First-principles data

Compound & Symmetry & Case & Functional & Remark & Result & experimental value \\
\hline
rhombohedral Cd₃HgSb₄As₄ & #160 & - & MACE-MPA-0 (machine-learned potential) & - & volume per atom 28 Å³ per atom & - \\
cubic ScPtCuIn & #216 & on the lattice of ScPtPdIn & WC & - & D(E) averaged from about 0.2 eV below to about 0.2 eV above EF 0.534 states/eV per atom; Fermi-surface average of vF 5.623 10⁵ m/s & - \\
monoclinic La₂AuCu & #6 & - & AM05 & - & calculated band gap Eg 0.0 eV & - \\
monoclinic CrW₂CN₂ & #5 & at 5 GPa & r²SCAN & - & net magnetization 0.3 μB/atom & - \\
monoclinic Ca₃RhC₄ & #12 & - & GGA-PBEsol & - & Debye temperature ΘD from the average sound velocity 397.1 K & - \\
orthorhombic Hf₄Nb₄ZnIn & #65 & - & GGA-PBEsol & - & D(E) averaged from about 0.4 eV below to about 0.4 eV above EF 0.909 states/eV per atom; Voigt–Reuss–Hill shear modulus 48.36 GPa; Young's modulus E in the Hill approximation 129.3 GPa; highest Gamma-point phonon wavenumber of the calculated cell 219.2 cm^-1; enthalpy of mixing ΔH_mix from the I4/mmm end members Hf₂Nb₂In and Hf₂Nb₂Zn 10.73 meV atom⁻¹; ν (Hill average) 0.338 & - \\
tetragonal Ba₂ZnTe₂F₂ & #115 & +3.38% shear strain between [001] and [100] & HSE06 & - & calculated minimum direct band gap 2.397 eV & - \\
rhombohedral Sc₂SeTe & #166 & - & HSE06 & - & D(E) averaged from about 0.2 eV below to about 0.2 eV above EF 0.427 states/eV per atom; Fermi-surface average of vF 3.892 10⁵ m/s & - \\
cubic nickel disilicide & #225 & -0.75% biaxial strain in the (110) plane & GGA-PBEsol & - & frequency of the lowest Γ-point optical mode (negative values denote imaginary frequencies) 308.6 cm^-1; electron-phonon coupling parameter 0.267; electronic mean free path ℓ at 300 K 13.60 nm & - \\
B4N2PAs & P3m1 & - & r2SCAN+SOC & - & volume per atom 9 Å³ per atom & - \\
tetragonal LaCo₂Al₂B & #123 & - & GGA-PBEsol & - & net magnetization 0.2 μB/atom & - \\
monoclinic lanthanum orthoniobate & #13 & - & r²SCAN & - & volume per atom 14 Å³ per atom & LaNbO4 (C2/c): volume 13.95 Å³/atom (diffraction) \\
trigonal Pb₂GeSSe₅ & #156 & on the lattice of Sn2GeSSe5 & r2SCAN+rVV10 & without LO-TO splitting & highest Γ-point phonon frequency 318 cm^-1 & - \\
monoclinic Ti₆Al₃CN₂ & #8 & - & MACE-MPA-0 (machine-learned potential) & - & bulk elastic modulus 149 GPa & - \\
rhombohedral Sb₂Se₂Te & #166 & - & HSE06+D3 & - & calculated band gap Eg 0.9 eV & - \\
tetragonal TaNbWMo & #139 & - & PBEsol+DMFT & - & highest long-lived on-site d-electron moment in the paramagnetic (PM) phase 0.047 μB; max. d-shell μ_inst 1.738 μB; quasiparticle mass enhancement 1/Z 1.045 & - \\
rhombohedral Mg₂Hg₃S₄Te & #160 & - & BLYP+D3 & - & volume per atom 27 Å³ per atom & - \\
Ga2AlP2As & Imm2 & +3% biaxial strain in the (010) plane, other dimensions held & PET-OMAD-S (machine-learned potential) & - & ΔE vs. the undeformed cell 20.18 meV atom⁻¹; mean biaxial stress (tension positive) 4.814 GPa & - \\
In3Ga3S3TeSe2 & P31m & - & LDA & doubtful: the gap is so narrow that the bands may be inverted & electron effective mass m* 0.13 m0 & - \\
rhombohedral NaLaSn₂O₆ & #146 & - & r²SCAN & doubtful & volume per atom 13 Å³ per atom & - \\
monoclinic TaNb₂Ru₆Pt₃ & #12 & - & r²SCAN & - & D(E) averaged from about 0.4 eV below to about 0.4 eV above EF 0.680 states/eV per atom; highest Gamma-point phonon wavenumber of the calculated cell 233.2 cm^-1; enthalpy of mixing ΔH_mix from the P4/mmm end members NbRu₂Pt and TaRu₂Pt -0.045 meV atom⁻¹ & - \\
rhombohedral Ba₃Ca₃Bi₂SbH₃ & #155 & at 2 GPa & HSE06 & - & frequency of the lowest Γ-point optical mode (negative values denote imaginary frequencies) 42.79 cm^-1 & - \\
In3Al3Sb2As4 & P3m1 & at 4 GPa & HSE06 & - & calculated band gap Eg 1.2 eV & - \\
tetragonal ZrInSe & #129 & - & HSE06 & - & D(E) averaged from about 0.2 eV below to about 0.2 eV above EF 0.331 states/eV per atom & - \\